PBE+D3(BJ) gives W3VS8 (space group #25) (uniaxial strain ∥ [100]: +1.6%) a DOS near EF (about ±0.4 eV) of 0.235 states/eV per atom, an E_strained − E_unstrained of 2.870 meV atom⁻¹ and a longitudinal stress in uniaxial tension (+) or compression (−) of 3.410 GPa.

LAK predicts that WReO6 (space group #123) (remark: doubtful) has a DOS near EF (about ±0.4 eV) of 0.167 states/eV per atom.

PBE+D3(BJ) gives NbMo3S4Se4 (space group #156) a DOS near EF (about ±0.4 eV) of 0.207 states/eV per atom.

GGA-PBE predicts that Co3Ni5Si8 (space group #6) (under uniaxial strain of +2% in the [001] direction, other dimensions fixed) has a DOS near EF (about ±0.4 eV) of 0.348 states/eV per atom, an E_strained − E_unstrained of 3.850 meV atom⁻¹ and a longitudinal stress in uniaxial tension (+) or compression (−) of 5.178 GPa.

PBE+D3(BJ) predicts that Sn2S2SeTe (space group #156) (uniaxial strain ∥ [0001]: -0.5%) has a DOS near EF (about ±0.4 eV) of 0.264 states/eV per atom, an E_strained − E_unstrained of 0.073 meV atom⁻¹ and a longitudinal stress in uniaxial tension (+) or compression (−) of -0.143 GPa.

GGA-PBEsol predicts that MgBi2O5 (space group #63) (external pressure of 9 GPa) has a DOS near EF (about ±0.4 eV) of 0.272 states/eV per atom.

PBEsol+SOC predicts that Hf2ZrNbO8 (space group #25) (ε_biax = -1.2% in the (010) plane) (remark: doubtful) has a DOS near EF (about ±0.4 eV) of 0.245 states/eV per atom.

DFT-LDA gives ordered Zr0.375Ti0.625Si (space group #25) (external pressure of 2 GPa) a DOS near EF (about ±0.4 eV) of 0.592 states/eV per atom.

GGA-PBE predicts that Fe3Sn (space group #225) (ferromagnetic (110) planes stacked antiferromagnetically) has a DOS near EF (about ±0.4 eV) of 1.217 states/eV per atom, a maximum local spin moment of 2.568 Bohr magnetons and a total energy with respect to the ferromagnetically initialised solution of 145.9 meV per Fe atom. In experiments on Fe3Sn (P63/mmc), the ordered moment is 2.27 μB (single crystal, for Fe, 2 K, SQUID saturation magnetisation per Fe).

GGA-PBEsol predicts that B6N3AsP2 (space group #8) ((001) biaxial strain, ε∥ = +3%, ε⊥ = 0) has a DOS near EF (about ±0.4 eV) of 0.036 states/eV per atom, an E_strained − E_unstrained of 27.96 meV atom⁻¹ and a direction-averaged in-plane stress σip (positive for tension) of 15.75 GPa.

r2SCAN meta-GGA gives orthorhombic TiNiSi (space group #62) (ε_biax = -2% in the (001) plane) a DOS near EF (about ±0.4 eV) of 0.460 states/eV per atom.

r2SCAN meta-GGA gives ZrMo3Te8 (space group #6) a DOS near EF (about ±0.4 eV) of 0.476 states/eV per atom.

DFT-LDA predicts that Pd2As (space group #36) ((001) biaxial strain, ε∥ = +1.5%, ε⊥ = 0) has a DOS near EF (about ±0.4 eV) of 0.397 states/eV per atom.

GGA-PBEsol predicts that SrMnCO2 (space group Pmmm) (-1% uniaxial strain along [100]) has a DOS near EF (about ±0.4 eV) of 0.396 states/eV per atom, a maximum local spin moment of 1.778 Bohr magnetons, an E_strained − E_unstrained of 1.218 meV atom⁻¹ and a longitudinal stress in uniaxial tension (+) or compression (−) of -3.260 GPa.

GGA-PBEsol gives Nb5N6 (space group #193) (ε_biax = -2% in the (11-20) plane) (remark: doubtful) a DOS near EF (about ±0.4 eV) of 0.277 states/eV per atom.

GGA-PBEsol gives ordered CuS0.5Se0.5 (space group #156) (ε_biax = -2% in the (100) plane) a DOS near EF (about ±0.4 eV) of 0.340 states/eV per atom, an E_strained − E_unstrained of 4.131 meV atom⁻¹ and a direction-averaged in-plane stress σip (positive for tension) of -1.856 GPa.